Calculated properties

Task: estimate the HSE06 hybrid DFT result for orthorhombic zinc(II) chloride [No. 60].
Answer: theoretical direct band gap 4.24 eV

Q: What does HSE06 hybrid DFT give for rhombohedral ordered Cd$_{0.2}$Zn$_{0.8}$Te [No. 160]?
A: The theoretical band gap is 1.9 eV.

Q: What does r2SCAN meta-GGA give for orthorhombic Tm$_{2}$TeS$_{2}$ [No. 71]?
A: The atomic volume is 24 Å3/atom.

Task: estimate the r2SCAN meta-GGA result for tetragonal Re$_{5}$Si$_{3}$ [No. 140].
Answer: magnetic moment per atom 0.0 μB per atom

Q: What does the RPA on the volume (on PBEsol's orbitals) give for rhombohedral Fr$_{3}$Ra$_{2}$SbBr$_{4}$ [No. 166]?
A: The volume in the random-phase approximation is 47.80 Å3/atom.

Q: What does LDA against the same mixture give for Ba3SrCuO5 [Cmcm] (compare: mixture)?
A: The energy above the competing phase assemblage in the local-density approximation is 52 meV atom⁻¹.

Task: estimate the r2SCAN meta-GGA result for HfFeAs [Pnma].
Answer: mass density 11.04 g/cm³, cohesive energy (E$_{coh}$) 5.30 eV/atom and electronic DOS g(E$_{F}$) 0.392 per eV per atom

Task: estimate the r2SCAN meta-GGA result for SrB4O7 [Cm].
Answer: theoretical band gap 6.5 eV
As measured, SrB4O7 (orthorhombic Pmn21) has an optical gap of 10.33 eV (optical absorption edge).

Q: What does r²SCAN+rVV10 give for rhombohedral MgNiSb [No. 166]?
A: The atomic volume is 18 Å3/atom.

Q: What does r2SCAN meta-GGA give for tetragonal TiNiPd$_{2}$ [No. 123]?
A: The bulk modulus is 202 GPa.

Q: What does r2SCAN meta-GGA give for brownmillerite Sr$_{2}$In$_{2}$O$_{5}$ [No. 46]?
A: The mass density is 5.74 g/cm³, the formation energy with respect to competing phases is 47 meV atom⁻¹ and the cohesive energy (E$_{coh}$) is 4.87 eV/atom.

Task: estimate the HSE06 hybrid DFT result for tetragonal ReSiO$_{4}$ [No. 109].
Answer: theoretical band gap 1.8 eV

Task: estimate the r²SCAN+U result for cubic KBaCrF$_{6}$ [No. 216] (remark: the magnetic order is undecided).
Answer: magnetic moment per atom 0.0 μB per atom

Task: estimate the r²SCAN+U result for MnSn2O6 [P42/mnm].
Answer: theoretical direct band gap 1.68 eV

Q: What does r2SCAN meta-GGA give for cubic Mn$_{7}$PoO$_{12}$ [No. 204]?
A: The atomic volume is 10 Å3/atom.

Q: What does r2SCAN meta-GGA give for triclinic CuMnF$_{5}$ [No. 2]?
A: The atomic volume is 12 Å3/atom.